[r²SCAN with independent particles and r²SCAN0's gap, where absorption reaches 1 per μm] monoclinic Sr(IO3)2·H2O (space group P21/c), gap: own, wavelength: 589, thickness: 500: photon energy at which absorption reaches 1 per μm = 6.53 eV
[r²SCAN] orthorhombic Al2GeMgN4 (space group Pmn21), temperature: 300: lattice thermal conductivity in its best direction at 300 K by the Boltzmann equation in r2SCAN = 92.51 W/(m K), mean lattice thermal conductivity with one isotope of each element at 300 K by the Boltzmann equation in r2SCAN = 98.76 W/(m K), share of the heat-carrying phonons' scattering that is by four-phonon collisions at 300 K by the Boltzmann equation in r2SCAN = 1.6 %, free path beyond which half of the heat is carried at 300 K by the Boltzmann equation in r2SCAN = 348.2 nm, lattice thermal conductivity along a at 300 K by the Boltzmann equation in r2SCAN = 92.40 W/(m K), lattice thermal conductivity along b at 300 K by the Boltzmann equation in r2SCAN = 84.60 W/(m K)
[r²SCAN] cubic AlCsO2 (space group Fd-3m), (331)-oriented surface: surface energy = 1.1 J/m²
[Meep, on r²SCAN] hexagonal CMn2Zn (space group P63/mmc): wire-grid extinction ratio at 365 nm = 25.4 dB, wire-grid transmittance at 365 nm = 65 %
[Boltzmann equation in r²SCAN] orthorhombic O2SrZn (space group Pnma): share of the lattice thermal conductivity that is tunnelling between modes at 300 K by the Boltzmann equation in r2SCAN = 6.28 %, ratio of the best direction's lattice thermal conductivity to the worst's at 300 K by the Boltzmann equation in r2SCAN = 1.67, lattice thermal conductivity in its worst direction at 300 K by the Boltzmann equation in r2SCAN = 3.90 W/(m K), mean width of the phonons, as a share of their frequency, at 300 K by the Boltzmann equation in r2SCAN = 2.69 %, mean lattice thermal conductivity at 300 K by the Boltzmann equation in r2SCAN = 5.23 W/(m K), mean lattice thermal conductivity in r2SCAN at 300 K in grains of 20 nm = 2.7 W/(m K)
[HSE06+D3] tetragonal ordered CuIn0.5Ga0.5Te2 (space group I-4): calculated band gap = 1.4 eV; vs experimental value: CuIn0.5Ga0.5Te2 (alloy, I-42d): band gap 1.27 eV (film, optical absorption)
[r²SCAN] tetragonal AlCuSe4Zn2 (space group I-42m), (001)-oriented surface: surface energy = 0.6 J/m²
[r²SCAN+rVV10] tetragonal AlCdCuTe3 (space group I-42d): magnetic moment = 0.0 μB per atom